D0a Ni3Nb, -3% axial strain in the [100] direction by r2SCAN+rVV10 → DOS near EF (about ±0.2 eV) 0.610 states/eV per atom, strain energy 10.77 meV/atom, uniaxial stress (tension positive) -9.583 GPa
Fe8V in I4/mmm, +0.75% isotropic strain within the (001) plane by DFT (PBEsol) (remark: doubtful) → DOS near EF (about ±0.2 eV) 0.695 states/eV per atom, spin polarisation of the electronic states near the Fermi level 21.77 %, highest spin moment of any atom 2.198 μ_B, strain energy 1.072 meV/atom, half-trace of the in-plane stress tensor (compression negative) 2.197 GPa
PbNb5 in Cmmm, sheared by +3.6% between the [001] and [100] axes by DFT (r2SCAN) → DOS near EF (about ±0.2 eV) 0.785 states/eV per atom, strain energy 5.562 meV/atom, shear stress τ 2.687 GPa
Sn2Cu2Ce in I4/mmm by DFT (r2SCAN) → DOS near EF (about ±0.2 eV) 0.342 states/eV per atom, spin polarisation of the electronic states near the Fermi level 15.11 %, highest spin moment of any atom 0.967 μ_B
ZrSi in Cmmm, at the lattice parameters of TaSi by DFT (PBEsol) → DOS near EF (about ±0.2 eV) 0.486 states/eV per atom, mean Fermi speed 4.940 10⁵ m/s
PtIrMnTi in Pmmm by DFT (LDA) → DOS near EF (about ±0.2 eV) 0.806 states/eV per atom, mean Fermi speed 4.050 10⁵ m/s, spin polarisation of the electronic states near the Fermi level -35.81 %, highest spin moment of any atom 2.028 μ_B, orbital contribution to the magnetic moment of the most magnetic element 0.082 μ_B
WNbSi2C4 in P3m1 by r2SCAN-L → DOS near EF (about ±0.2 eV) 0.342 states/eV per atom
Zn4Cu2La3 in C2/m by r2SCAN+D3(BJ)-ATM → DOS near EF (about ±0.2 eV) 0.769 states/eV per atom
Bi2SnCd in Pmmn by OFR2 → DOS near EF (about ±0.2 eV) 0.489 states/eV per atom
CoTi2N2 in I4/mmm, at the lattice parameters of Hf2CoN2 by DFT (r2SCAN) → DOS near EF (about ±0.2 eV) 0.394 states/eV per atom, spin polarisation of the electronic states near the Fermi level 16.01 %
Ta2Se3 in P2_1/m, -1.5% isotropic strain within the (100) plane by DFT (r2SCAN) → DOS near EF (about ±0.2 eV) 0.366 states/eV per atom, strain energy 4.708 meV/atom, half-trace of the in-plane stress tensor (compression negative) -2.714 GPa
Hf2Cr2C3 in R3m, +2% isotropic strain within the (10-10) plane by SCAN (remark: doubtful: the average over energy may be far from the value at the Fermi level itself, and can even change the other way) → DOS near EF (about ±0.2 eV) 0.264 states/eV per atom
SnCuNa2Cl6 in R3 by WC → DOS near EF (about ±0.2 eV) 0.213 states/eV per atom
Fe2Mn3Pt2Ni in Pmm2, +1.5% biaxial strain in the (001) plane by DFT (r2SCAN) → DOS near EF (about ±0.2 eV) 0.927 states/eV per atom, spin polarisation of the electronic states near the Fermi level -31.52 %, highest spin moment of any atom 3.447 μ_B
Ni2AgCuSn4 in P-3m1 by LAK → DOS near EF (about ±0.2 eV) 0.378 states/eV per atom
Ag3Ba2Se2Te2 in I4/mmm by MS-B86bl → DOS near EF (about ±0.2 eV) 0.131 states/eV per atom
ordered Cd0.5Hg0.5Se0.25Te0.75 in R-3m by DFT (r2SCAN) (remark: doubtful) → DOS near EF (about ±0.2 eV) 0.516 states/eV per atom
MoW3Nb in Fmm2 by DFT (r2SCAN) → DOS near EF (about ±0.2 eV) 0.413 states/eV per atom
AgFe8 in I4/mmm, moments aligned ferromagnetically by DFT (r2SCAN) → DOS near EF (about ±0.2 eV) 0.654 states/eV per atom, spin polarisation of the electronic states near the Fermi level -61.25 %, highest spin moment of any atom 2.840 μ_B
BiMnRb in P4/nmm by PBEsol+SOC (remark: not the ground state) → DOS near EF (about ±0.2 eV) 0.714 states/eV per atom, highest spin moment of any atom 4.003 μ_B, largest single-atom μ_orb (magnitude) 0.087 μ_B [observed: ordered moment = 4.24 μB (powder, for Mn, 4.2 K, neutron diffraction)]
SnSHCl in R3m by LDA (VWN) → DOS near EF (about ±0.2 eV) 0.283 states/eV per atom, mean Fermi speed 2.209 10⁵ m/s
NbHf2S5Te in P3m1 by r2SCAN+rVV10 → DOS near EF (about ±0.2 eV) 0.370 states/eV per atom, Hill shear modulus 25.07 GPa, VRH Young's modulus 61.35 GPa, elastic stiffness constant C11 124.2 GPa, elastic stiffness constant C12 25.39 GPa, elastic stiffness constant C13 10.99 GPa
PdMn2Cr in Fm-3m by TASK → DOS near EF (about ±0.2 eV) 0.430 states/eV per atom, mean Fermi speed 4.392 10⁵ m/s, spin polarisation of the electronic states near the Fermi level -17.11 %, highest spin moment of any atom 4.011 μ_B
PdPtGe2 in Pmn2_1, +0.75% isotropic strain within the (001) plane by LAK → DOS near EF (about ±0.2 eV) 0.238 states/eV per atom
Pt2CoW in P4/mmm by v2-sregTM (remark: not the ground state) → DOS near EF (about ±0.2 eV) 1.132 states/eV per atom, mean Fermi speed 2.691 10⁵ m/s, spin polarisation of the electronic states near the Fermi level 26.21 %, highest spin moment of any atom 1.269 μ_B
Ni3VTi2 in R-3m, +2% axial strain in the [1-100] direction by DFT (PBEsol) → DOS near EF (about ±0.2 eV) 1.368 states/eV per atom, strain energy 3.883 meV/atom, uniaxial stress (tension positive) 4.727 GPa
Nb3Ta7 in C2/m, on the lattice of Nb3Mo7 by DFT (r2SCAN) → DOS near EF (about ±0.2 eV) 1.147 states/eV per atom
VW2ZrSi4 in C2/m by MVS → DOS near EF (about ±0.2 eV) 0.553 states/eV per atom
Mo2As2P in Cm by AM05 → DOS near EF (about ±0.2 eV) 0.280 states/eV per atom
CuMo7 in I4/mmm, at the lattice parameters of V7Cu by DFT (r2SCAN) → DOS near EF (about ±0.2 eV) 0.776 states/eV per atom
Sc5Cu4Al in P4/mmm, +1.5% uniaxial strain along [100] by DFT (r2SCAN) → DOS near EF (about ±0.2 eV) 0.656 states/eV per atom, strain energy 0.940 meV/atom, uniaxial stress (tension positive) 1.163 GPa
Sb2AlP2As in I4/mmm by DFT (r2SCAN) (remark: doubtful) → DOS near EF (about ±0.2 eV) 0.173 states/eV per atom